* Re₂WMoO₁₂ (P4mm, No. 99), (001) in-plane biaxial strain of +0.8%: DFT (PBEsol) unit-cell parameter a 5.358 Å, lattice constant c 7.545 Å, density ρ 6.471 g/cm3, mean nearest-neighbour distance 1.853 Å, minimum distance from W to its nearest neighbors 1.849 Å, largest W–ligand distance in the first coordination shell 1.951 Å
* GaScN₂ (P4̄m2, No. 115): DFT (PBEsol) density ρ 4.625 g/cm3, mean nearest-neighbour distance 2.005 Å, unit-cell parameter a 3.310 Å, lattice constant c 4.677 Å, mean distance between the scandium site and the 4 closest atoms 2.071 Å
* WTi3O8 (Cm), -2.4% biaxial strain in the (001) plane, other dimensions held: DFT (PBEsol) density of states within about 0.4 eV of the Fermi energy 0.208 states/eV per atom, total energy per atom referenced to zero strain 18.40 meV per atom, direction-averaged in-plane stress σip (positive for tension) -11.57 GPa
* AlHf₂NbO₈ (Cmm2, No. 35): PET-OMat-S (machine-learned potential) Voigt–Reuss–Hill shear modulus 102.4 GPa, VRH Young's modulus 262.0 GPa, ν_VRH 0.280, polycrystalline P-wave velocity 6.847 km/s, transverse elastic wave velocity in the polycrystal 3.787 km/s, Debye temperature (elastic) 552.9 K
* W₄Se₅Te₃ (P3m1, No. 156), uniaxial [11̄00] strain of -1.5%: PBE+D3(BJ) (remark: doubtful: the gap is so narrow that the bands may be inverted) harmonic average of the effective mass of holes over crystal directions 1.276 mₑ
* HfWO₅ (Pmc2₁, No. 26), at the lattice parameters of TiWO₅: DFT (PBE) (remark: doubtful) harmonic average of the effective mass of holes over crystal directions 5.032 mₑ
* AgPtAu2 (P-6m2): DFT (LDA) density ρ 18.10 g/cm3, mean nearest-neighbour distance 2.799 Å, unit-cell parameter a 2.799 Å, lattice constant c 9.421 Å, mean distance between the silver site and the 12 closest atoms 2.826 Å
* LiRhSc2 (Fm-3m): PET-OMAD-S (machine-learned potential) polycrystalline P-wave velocity 5.042 km/s, transverse elastic wave velocity in the polycrystal 2.351 km/s, Debye temperature (elastic) 306.8 K
* MgZnSiO₄ (Imma, No. 74), uniaxial [001] strain of -1.2%: rigid-ion Morse (force field) total energy per atom referenced to zero strain 1.006 meV per atom, applied uniaxial stress (σ > 0 for tension) -2.850 GPa
* Sc₂Se₂Te, two-dimensional crystal, biaxial in-plane strain ε = +1.2%: DFT (LDA) harmonic average of the effective mass of holes over crystal directions 0.175 mₑ
* Y2ScBN4 (I4/mmm): SevenNet-l3i5 (machine-learned potential) lowest zone-centre optic mode frequency (negative when imaginary) -697.9 cm-1
* Li4CrVO6 (C2/c): DFT (r2SCAN) largest local magnetic moment (spin contribution) 2.770 μB
* Na₄Mn₂O₅ (Fddd, No. 70): PBE+U cell volume per atom 12.6 Å³ per atom; vs experimental value: volume = 12.05 Å³/atom (diffraction)
* HfZr2CN2 (P3m1): DFT (PBE) (remark: doubtful: it includes the strain energy of another functional's geometry) E_form -1.52 eV per atom
* thallium gallium selenide (I4/mcm, No. 140): DFT (r2SCAN) cell volume per atom 26.7 Å³ per atom; vs experimental value: volume = 26.01 Å³/atom (diffraction)
* 2H-GaCuO₂: vdW-DF cell volume per atom 11.9 Å³ per atom; vs experimental value: GaCuO2 (R-3m): volume = 11.32 Å³/atom (diffraction)
* CsRbNi2F8 (P4/nmm): DFT (r2SCAN) net magnetic moment μ 0.00 Bohr magnetons per atom
* PbCdTe₂ (P3m1, No. 156): DFT (LDA) density ρ 6.244 g/cm3, mean nearest-neighbour distance 2.849 Å, unit-cell parameter a 4.527 Å, lattice constant c 8.612 Å, average distance from the Te site to its first coordination shell 2.888 Å
* vacancy-ordered double perovskite cesium hexabromostannate(IV) (Fm3̄m, No. 225): HSE06@PBE computed Eg^dir 2.361 eV
* PbGeTi2O6 (P4/mmm), at 5 GPa: DFT (LDA) (remark: doubtful) electron effective mass m* 0.60 mₑ
* MgZn₃O₄ (I4̄2m, No. 121), (100) in-plane biaxial strain of -3%: rigid-ion Morse (force field) lowest zone-centre optic mode frequency (negative when imaginary) 170.5 cm-1
* W3S4Se2, sheet: DFT (LDA) (remark: doubtful) electron effective mass m* 0.63 mₑ
* Sb₄Se₅S, two-dimensional crystal, uniaxially strained in-plane by +1.6%, normal to a shortest lattice vector: DFT (PBE) electron affinity (EA) 4.71 eV
* CaZn₂Te₃ (P3m1, No. 156), P = 2 GPa: DFT (PBE) computed Eg^dir 1.244 eV
* SiGe (P3m1, No. 156), P = 2 GPa: DFT (PBEsol) unit-cell parameter a 3.901 Å, lattice constant c 9.546 Å, density ρ 3.988 g/cm3, mean nearest-neighbour distance 2.372 Å, minimum distance from Ge to its nearest neighbors 2.388 Å, largest Ge–ligand distance in the first coordination shell 2.436 Å
* ScAl2N3 (P63mc), +2.25% shear strain between [1-100] and [11-20]: DFT (PBEsol) mean nearest-neighbour distance 1.920 Å, minimum distance from Sc to its nearest neighbors 2.000 Å, largest Sc–ligand distance in the first coordination shell 2.143 Å
* spinel MnV₂O₄: DFT (r2SCAN) cell volume per atom 10.9 Å³ per atom; vs experimental value: volume = 11.04 Å³/atom (diffraction)
* cotunnite (PbCl2) (Pnma): DFT (PBEsol) cell volume per atom 25.5 Å³ per atom; vs experimental value: volume = 25.91 Å³/atom (diffraction)
* rhodium monosilicide (P2₁/c, No. 14), (100) in-plane biaxial strain of -0.5%: DFT (PBE) unit-cell parameter a 4.638 Å, unit-cell parameter b 4.584 Å, lattice constant c 5.608 Å, density ρ 8.050 g/cm3, mean nearest-neighbour distance 2.417 Å, minimum distance from Si to its nearest neighbors 2.417 Å; vs experimental value: RhSi (P21/c): a = 4.588, b = 4.568, c = 5.535 Å (on the paper's own axes); unstrained RhSi (B20, P213): density = 8.5 g/cm³ (X-ray density)
* HgInAlTe₄ (I4̄, No. 82): MACE-MPA-0 (machine-learned potential) lowest zone-centre optic mode frequency (negative when imaginary) 39.20 cm-1
* CuCoTiO₄ (Imma, No. 74), (001) in-plane biaxial strain of -0.5%: DFT (PBEsol) largest Ti–ligand distance in the first coordination shell 1.975 Å, strain perpendicular to the (001) plane 0.658 %
* PbSnO₂ (P4/nmm, No. 129), (001) in-plane biaxial strain of -0.8%: PBE+D3(BJ) lowest zone-centre optic mode frequency (negative when imaginary) 39.41 cm-1